[DFT-PBE] AgGaSSe in Cc (remark: doubtful: it includes the strain energy of another functional's geometry): E_form = -0.5 eV per atom
[PBE+U] MgMnC2O6 in R-3: E_form = -2.2 eV per atom
[DFT-PBE] V3As2Se3 in P-62m (remark: doubtful: it includes the strain energy of another functional's geometry): E_form = -0.2 eV per atom
[DFT (LDA)] KLiTa2O6 in C2 (remark: doubtful: it includes the strain energy of another functional's geometry): E_form = -3.0 eV per atom
[DFT-PBE] ordered Cd0.75Zn0.25Se in Cm: E_form = -0.6 eV per atom
[DFT-PBE] CoNi7Al8 in Pmmm: E_form = -0.7 eV per atom
[DFT-PBE] WC2 in P6422: E_form = 1.2 eV per atom
[DFT-PBE] ordered Ni2Ge0.5Si0.5 in C2/m (remark: doubtful: it includes the strain energy of another functional's geometry): E_form = -0.3 eV per atom
[DFT-PBE] Ba2LaSbO6 in Fm-3m: E_form = -2.6 eV per atom
[RPBE] GeSi5 in P3m1: E_form = 0.0 eV per atom
[DFT-PBEsol] LaScO3 in P3m1: E_form = -3.4 eV per atom
[DFT-PBE] Nb3TiC2 in Cm (remark: doubtful: it includes the strain energy of another functional's geometry): E_form = -0.6 eV per atom
[rev-vdW-DF2] Sn2OS in P-4m2: E_form = -0.7 eV per atom
[DFT-PBE] In2PAs in R3m: E_form = -0.2 eV per atom
[DFT-PBE] GeCuPF in P4/mmm: E_form = -0.5 eV per atom
[DFT-r2SCAN] HfTaSi3Ge in Cm: E_form = -0.3 eV per atom
[DFT-PBEsol] Au3Sb2Sn in Cmmm: E_form = 0.0 eV per atom
[PBE+U] EuPt5Bi in R-3: E_form = -0.5 eV per atom
[MACE-MPA-0 (machine-learned potential)] In4GaPSb4 in Cm: E_form = -0.1 eV per atom
[PW91] MgGeI4, nanosheet (remark: doubtful: it includes the strain energy of another functional's geometry): E_form = -0.8 eV per atom
[DFT-PBE] w-BN in P63mc: E_form = -1.5 eV per atom [measured: formation enthalpy = -263.2 kJ/mol (powder, 298.15 K, fluorine bomb calorimetry)]
[PET-OMat-S (machine-learned potential)] RuNiCu2 in Cm: E_form = 0.2 eV per atom
[PET-OMat-S (machine-learned potential)] ordered Ta0.5Nb0.5Co2 in F-43m: E_form = -0.2 eV per atom
[optB88-vdW] Zr3CN2 in C2/m, C2/m order with 50% unlike pairs: E_form = -1.7 eV per atom